compound; space group; system; lab value; theory; remark; result
MoNbS2Se2; P3m1, no. 156; neutral O interstitial (O_i), (0001) biaxial strain ε = -0.8%, 24-atom cell, relative to the pure elements; -; PBE+D3(BJ); -; formation energy -0.80 eV
AlO3Y; R-3c, no. 167; (11-20) surface, thickness t = 8.0 Å; -; r2SCAN; -; computed band gap 4.64 eV
tetragonal OSZr; -; -; OSZr (phase not stated): density = 4.87 g/cm³; PBE; -; "lattice parameter along the a axis 3.610 Å; cell parameter along the c axis 6.392 Å; crystal density 5.552 g/cm³; mean nearest-neighbour (NN) spacing 2.383 Å; shortest interatomic distance 2.199 Å"
InN3Ti2; P-3m1, no. 164; (10-10) surface, thickness t = 8.0 Å; -; PBEsol; -; mean density of states in a window of roughly ±0.2 eV centred on E_F 0.289 states/eV per atom
AlCuNi; Cm, no. 8; (010) surface, thickness t = 6.8 Å; -; MACE-MPA-0 (machine-learned potential); -; specific surface energy 1.73 J m-2
Cu; Fm-3m; -; -; PW91; -; mean density of states in a window of roughly ±0.4 eV centred on E_F 0.280 states/eV per atom
orthorhombic tridymite (O2Si); C222_1, no. 20; (110) surface, thickness t = 13.2 Å; O2Si (amorphous): ionisation energy = 9.4 eV; PBE; -; ionization potential 6.54 eV
Al4Ni3; C2/m, no. 12; (001) surface, thickness t = 13.5 Å; -; PBEsol; -; specific surface energy 1.63 J m-2
Si3Sn; R3m, no. 160; -; -; PET-OMat-S (machine-learned potential); -; volume 23.9 Å3/atom
H2LaO2Y; P4/nmm, no. 129; -; -; LDA; doubtful: it includes the strain energy of another functional's geometry; mixing energy relative to LaOH and YOH in the P4/nmm structure 20.38 meV per atom
CdZnSe2; R3m; Au substituting for Cd, 1 in 7; -; PBE; -; "lattice parameter along the a axis 4.182 Å; cell parameter along the c axis 20.88 Å; average distance from the dopant site to its 4 nearest neighbors 2.591 Å; ΔV_atom/V_atom -1.003 %"
NbW2; I4/mmm, no. 139; (100) surface, thickness t = 6.4 Å; -; PET-OMAD-S (machine-learned potential); -; specific surface energy 3.58 J m-2
MoO4W; Cm, no. 8; two-dimensional crystal, 2-layer stack; -; PBE+D3(BJ); -; ionization potential 6.38 eV
α-Si3N4; P31c; neutral O interstitial, 28-atom cell; undoped Si3N4 (P31c): optical gap = 5.6 eV (powder, diffuse reflectance edge); GFN1-xTB (tight binding); -; "computed largest spacing between adjacent energy levels near the Fermi level 4.707 eV; computed E_gap (HOMO-LUMO) 4.707 eV"
ScVSi4; -; (110) film, about 8 Å thick (on the ordered crystal's own axes), with Y for the outermost Sc; -; PBEsol; doubtful: the cells may differ in a second way, such as a distortion that only some of them made, so their differences needn't come from the stated change; "mean nearest-neighbour (NN) spacing 2.441 Å; distance between the outermost atomic planes 7.436 Å; substituent–host nearest-neighbor distance in the film 2.785 Å"
2H-SiC; P63mc; (10-10) surface, 8.0 Å film, hydrogen-capped; -; r2SCAN; -; CBM depth below vacuum 1.78 eV